A sheet of 1T-HfSe2 [P-3m1] (4 layers) was studied in LDA, where its electron affinity equals 5.38 eV.
ZnGeN2(010) surface [P2_1/c, #14] (15.9 Å film) was studied in HSE06@PBE, where its electron affinity equals 3.91 eV.
ordered Hf0.5Ti0.5O2(100) surface [C2/m, #12] (6.1 Å film) was studied in r2SCAN+D3(BJ)-ATM, where its electron affinity equals 3.51 eV.
Within PBE+D3(BJ), Al3N2As(100) surface [Imm2, #44] (4.9 Å film) is found to have an electron affinity of 4.10 eV.
Within r2SCAN+rVV10, the (0001) surface of SiSn [P-6m2] (14.1 Å film, hydrogen-capped) is found to have an electron affinity of 4.14 eV.
ordered InP0.5As0.5(100) surface [Pmn2_1, #31] (8.6 Å film) was studied in WC, where its electron affinity equals 4.11 eV.
Within vdW-DF-cx, ordered Al0.75In0.25N(010) surface [Cm, #8] (8.0 Å film) is found to have an electron affinity of 3.76 eV.
The (10-10) surface of wurtzite BeO [P63mc] (7.0 Å film) was studied in LDA, where its electron affinity equals 1.69 eV. Experimentally, BeO (P63mc) has an electron affinity of 1.5 eV.
ZrSiC2(10-10) surface [P6_3mc, #186] (8.8 Å film) was studied in PBE, where its electron affinity equals 3.72 eV.
Within PBE, alpha-GaN(10-10) surface (11.2 Å film) is found to have an electron affinity of 4.20 eV. In experiments on it, the electron affinity is 4.06 eV ((10-10) face, scanning tunnelling spectroscopy in vacuum).
An isolated sheet of 2H-WSSe (1 layer) was studied in PBE+D3(BJ) (remark: doubtful), where its electron affinity equals 3.24 eV.
Within revPBE, a V_Se^0 center in a sheet of GeSe (36-atom cell) is found to have an electron affinity of 3.54 eV.
Al2O3(11-20) surface [R3m, #160] (4.5 Å film) was studied in HSE06, where its electron affinity equals 2.88 eV. In experiments on Al2O3 (phase not stated), the electron affinity is 1.92 eV.
Within rVV10, an isolated sheet of ordered Sn0.5Ge0.5BrI [P2/m, #10] (1 layer) is found to have an electron affinity of 4.40 eV.
cubic Ag2O(111) surface (10.9 Å film) was studied in PBEsol, where its electron affinity equals 4.66 eV.
Within PBE+D3(BJ), HgZnBiBr(11-20) surface [P3m1, #156] (9.4 Å film) is found to have an electron affinity of 4.16 eV.
Within r2SCAN, an isolated sheet of PtSe2 is found to have an electron affinity of 4.33 eV.
Within PBEsol, KH2N(100) surface [P4_2/ncm, #138] (9.9 Å film) is found to have an electron affinity of 1.63 eV.
A sheet of ZrSn2S6 [C2/m] (1 layer) was studied in PBE+D3(BJ), where its electron affinity equals 5.63 eV.
Within PBEsol, ordered Mg0.5Zn0.5O(110) surface [P4/mmm, #123] (8.5 Å film) is found to have an electron affinity of 3.32 eV.
An isolated sheet of 3R-MoSSe (4 layers) was studied in LDA (remark: doubtful), where its electron affinity equals 5.98 eV.
GaAlNP(11-20) surface [P3m1, #156] (8.7 Å film) was studied in LDA, where its electron affinity equals 4.43 eV.
A sheet of SrBiS2F [P4/nmm] (1 layer) was studied in LDA, where its electron affinity equals 4.68 eV.
Within PBE, zircon-type HfSiO4(110) surface (4.6 Å film) is found to have an electron affinity of 3.80 eV.
A sheet of As2Se3 [R-3m] (1 layer) was studied in LDA, where its electron affinity equals 4.55 eV.
Within vdW-DF2, the (0001) surface of hexagonal La2O3 [P-3m1] (12.4 Å film) is found to have an electron affinity of 2.00 eV. Measurements on La2O3 (P-3m1) find an electron affinity of 1.9 eV.
A (110) film of InP (about 8 Å thick, with As for the outermost P) was studied in PBEsol, where its electron affinity equals 3.85 eV.
The (11-20) surface of Sn3SSeTe [P3m1] (8.5 Å film) was studied in HSE06, where its electron affinity equals 3.55 eV.
Within rev-vdW-DF2, HfO2(100) surface [P4_2/nmc, #137] (5.4 Å film) is found to have an electron affinity of 2.30 eV. As measured, HfO2 (phase not stated) has an electron affinity of 2.5 eV.
Within PBE, the (10-10) surface of wurtzite ZnTe [P63mc] (11.3 Å film) is found to have an electron affinity of 3.65 eV. Measurements on ZnTe (F-43m) find an electron affinity of 3.5 eV (300 K).
zinc-blende Si0.5Ge0.5(110) surface (9.9 Å film, hydrogen-capped) was studied in WC, where its electron affinity equals 3.39 eV.
Within HSE06+D3(BJ), CdZn2SSe2(010) surface [Cm, #8] (8.1 Å film) is found to have an electron affinity of 3.66 eV.